Calculated properties

[HSE06 hybrid DFT] SbVC2, freestanding sheet, -1.2% in-plane biaxial strain: calculated Eg^dir = 2.001 eV
[SevenNet-l3i5 (machine-learned potential)] SnZnLa2O6 (#148): formation energy = -2.5 eV atom⁻¹
[r2SCAN meta-GGA] Bi2VSr (#139): mean density of states in a window of roughly ±0.2 eV centred on EF = 0.350 states/eV per atom, near-EF spin polarization = 78.00 %, largest on-site spin moment = 2.721 Bohr magnetons
[PBEsol+D3(BJ)] Ga3Al5As8 (P3m1), P3m1 order with 12% unlike pairs (remark: doubtful: it includes the strain energy of another functional's geometry): formation energy = -0.3 eV atom⁻¹
[DFT (PBEsol)] Mo3W4N7 (#187), P-6m2-type order, 14% pairs of dissimilar atoms: calculated band-gap energy = 0.0 eV
[DFT-LDA] Al2Ga3InN6 (#8), biaxial ε∥ = +3%, (001) plane: calculated band-gap energy = 1.9 eV
[DFT-LDA] GaAlN2 (P3m1), +1.6% biaxial strain in the (0001) plane: harmonic mean of the directional hole effective masses = 0.575 m0, strain energy = 7.544 meV/atom, mean in-plane normal stress in the tension-positive convention = 6.869 GPa
[PBE+D3] Ga2In2Sb3P (#160), biaxial ε∥ = +1%, (0001) plane: atomic volume = 31 A^3/atom
[DFT (PBEsol)] brookite TiO2: atomic volume = 11 A^3/atom; vs measured: volume = 10.72 Å³/atom (diffraction)
[DFT (PBE)] Au7Ni (#225): formation energy = 0.1 eV atom⁻¹
[DFT (PBE)] TaWS4, sheet: a = 3.272 Å, lattice constant b = 5.680 Å, average nearest-neighbour interatomic distance = 2.436 Å, thickness between the outermost atoms = 3.138 Å, min. W–1NN distance = 2.429 Å, maximum first-shell W–neighbour separation r_max = 2.435 Å
[MACE-MPA-0 (machine-learned potential)] Ge3C (#156), +3.38% [11-20]/[1-100] shear strain: strain energy = 1.770 meV/atom, shear stress σs = 0.979 GPa